Crystal  Space group  System  Method  Remark  Result  measured
hexagonal YZnP  #187  -  r²SCAN  -  mean atomic volume 18.4 Å³ per atom  -
tetragonal Sr2CoAuC  #123  -  r²SCAN-L  -  near-Fermi-level density of states (DOS, window half-width ≈ 0.2 eV) 0.442 states/eV per atom  -
tetragonal HfSn2  #140  -  HSE06  -  ΔEf -0.15 eV per atom  -
cubic Li3Tl  #225  pressurized to 3 GPa  PBEsol  -  lowest ω_opt(Γ) (< 0 if imaginary) 217.4 cm^-1  -
tetragonal Nb5Mo3  #123  -  PET-OMat-S (machine-learned potential)  -  mean atomic volume 17.3 Å³ per atom  -
rhombohedral CaLuS2  #166  -  PBEsol  -  ΔEf -2.10 eV per atom  -
monoclinic InGaPSb  #11  -  PBEsol  -  mean atomic volume 22.6 Å³ per atom  -
tetragonal Sc4AsS3  #139  -  LDA  -  near-Fermi-level density of states (DOS, window half-width ≈ 0.4 eV) 0.438 states/eV per atom  -
monoclinic WSnS2Te2  #5  -  r²SCAN  -  directionally averaged hole effective mass (harmonic mean) 0.424 m_0  -
monoclinic KRbTl2O2  #8  -  PBEsol  -  polycrystalline transverse sound velocity 1.399 km s⁻¹; θD^el 160.3 K  -
rhombohedral In3Al2AsSb4  #160  pressurized to 2 GPa  r²SCAN+rVV10  -  mean atomic volume 30.0 Å³ per atom  -
cubic Mg2AgSb  #225  -  LDA  -  mean atomic volume 20.1 Å³ per atom  -
tetragonal CdSnGe2As4  #82  -  PBEsol  -  ΔEf 0.08 eV per atom  -
VCo  Pm-3m  -  WC  -  near-Fermi-level density of states (DOS, window half-width ≈ 0.2 eV) 1.043 states/eV per atom; average vF 2.585 10⁵ m/s; spin polarisation of the electronic states near the Fermi level 71.46 %; maximum site-projected spin moment 1.232 Bohr magnetons  -
MgHg2ZnTe4  P3m1  -  HSE06  -  calculated lowest direct bandgap 0.860 eV; directionally averaged hole effective mass (harmonic mean) 0.180 m_0  -
cubic Pt3AuAl8  #221  -  PBEsol  -  bulk modulus 132 GPa  -
VIr3  Pm-3m  at 9 GPa  HSE06  without LO-TO splitting  highest phonon wavenumber at q = 0 (without LO–TO splitting) 204 cm^-1  -
monoclinic Mg5CdO6  #10  -  M06  -  calculated VBM–CBM gap 5.39 eV  -
orthorhombic Ga4AlN4As  #44  -  r²SCAN  -  mean atomic volume 13.0 Å³ per atom  -
TaWRu4Pt2  C2/m  -  r²SCAN  -  crystal density 16.51 g/cm3; nearest-neighbor distance averaged over all atoms 2.721 angstrom; unit-cell edge length a 9.557 angstrom; lattice parameter b 5.442 angstrom; lattice constant c 5.459 angstrom; conventional unit cell angle β 124.8 degrees  -
hexagonal VMo2AlC2  #194  -  PBEsol  -  lowest ω_opt(Γ) (< 0 if imaginary) 60.91 cm^-1; basal-plane ρe-ph at 300 K 21.49 uOhm cm; phonon-limited resistivity along the c axis at 300 K 77.17 uOhm cm; e-ph coupling constant 0.539; electron MFP at 300 K 4.097 nm  -
rhombohedral CaZrO3  #167  -  LDA  doubtful: it includes the strain energy of another functional's geometry  ΔEf -3.68 eV per atom  CaZrO3 (Pnma): formation enthalpy -1776 kJ/mol (powder, 298.15 K, hydrofluoric acid solution calorimetry)
chalcopyrite MgSnP2  -  under uniaxial strain of +3.6% in the [110] direction  DD-RSH-CAM  -  calculated VBM–CBM gap 1.97 eV  -
1T-HfS2  P-3m1  +0.75% biaxial strain in the (0001) plane  r²SCAN+rVV10  -  strain energy 1.294 meV/atom; average in-plane stress (tensile positive) 1.321 GPa  -
monoclinic Pb2HgSeS2  #15  -  MACE-MPA-0 (machine-learned potential)  without LO-TO splitting  highest phonon wavenumber at q = 0 (without LO–TO splitting) 225 cm^-1  -
tetragonal InGa2P2As  #119  -  PBEsol  -  bulk modulus 73 GPa  -
tetragonal Ti5Nb3  #123  -  PET-OMAD-S (machine-learned potential)  -  ΔEf 0.06 eV per atom  -
orthorhombic TiIrPtAu  #47  lattice fixed to that of TiIrPtNi  HSE06  -  calculated VBM–CBM gap 0.00 eV  -
Y2ZrNiCu2Al3  Amm2  -  PBEsol  -  ΔEf -0.51 eV per atom  -
orthorhombic LuCoC2  #38  strained +2.25% in shear between [001] and [010]  PET-OMat-S (machine-learned potential)  -  lowest ω_opt(Γ) (< 0 if imaginary) 170.6 cm^-1  -
orthorhombic Ba3SeTe2  #71  -  HSE06  -  calculated lowest direct bandgap 2.671 eV  -
BaSrPdPtH8  Cm  -  PBEsol  -  bulk modulus 39 GPa  -